DFT results

At the GW (G0W0@PBE) level, rhombohedral tungsten disulfide ([11-20] axis strained uniaxially by +1.6%) shows a calculated band gap of 1.3 eV. In the lab, unstrained WS2 (3R, R3m) shows an optical gap of 2.07 eV.
At the GGA-PBE level, AlIrRuTi (No. 99) ([110] axis strained uniaxially by -1%) shows an energy relative to the unstrained cell of 1.357 meV/atom and a uniaxial stress, positive in tension of -3.108 GPa.
At the GGA-PBE level, CoIrCuTa (No. 47) shows a volume of 14 Å³/atom.
At the PBE+D4 level, KSe3I (R3m) (remark: doubtful: it includes the strain energy of another functional's geometry) shows a formation energy of -0.3 eV/atom.
At the rev-vdW-DF2 level, PdSeS (No. 29) (-1.5% (010) biaxial strain) shows a lattice constant a of 5.599 Å, a lattice constant b of 7.677 Å, a lattice constant c of 5.686 Å, a density of 5.909 g/cm³, a mean distance to the nearest neighbour of 2.293 Å and a shortest distance from S to its first shell of neighbours of 2.271 Å.
At the GGA-PBE level, LiAgTaNbO6 (R3) (remark: doubtful) shows a hole mass (harmonic mean over directions) of 2.031 m_e.
According to r2SCAN meta-GGA, CrV2Mg2O8 (No. 64) has a magnetic moment of 0.3 μB/atom.
At the r2SCAN meta-GGA level, SnMg2SiO6 (No. 146) (remark: doubtful) shows a hole mass (harmonic mean over directions) of 2.061 m_e.
According to MACE-MPA-0 (machine-learned potential), AlScN2 (No. 166) has a formation energy of -1.6 eV/atom.
According to PBEsol+D3(BJ)-ATM, ZrGeO4 (zirconium germanate) (No. 119) has a volume of 12 Å³/atom. In the lab, ZrGeO4 (I41/a) shows a volume of 10.41 Å³/atom (diffraction).
According to GGA-PBE, Sr2RuNbO6 (P4/mmm) has a magnetic moment of 0.1 μB/atom.
According to GGA-PBE, Mo3P (trimolybdenum phosphide) (No. 121) has a density of states within about 0.4 eV of the Fermi level of 0.713 states/eV per atom.
According to PET-OMat-S (machine-learned potential), LaLuAl2O6 (I-42m) has a volume of 11 Å³/atom.
According to DFT-LDA, NbVSe4 (No. 187) (+1.6% biaxial (0001) strain at constant perpendicular cell length) has a magnetic moment of 0.1 μB/atom.
According to rigid-ion Morse (force field), SnTiBa2O6 (No. 225) (+1.6% biaxial (001) strain at constant perpendicular cell length) has an energy relative to the unstrained cell of 7.225 meV/atom and a mean in-plane stress, positive in tension of 5.162 GPa.
According to PW91, NbTaLi2O6 (No. 148) (-1.2% (0001) biaxial strain) has a calculated band gap of 2.8 eV.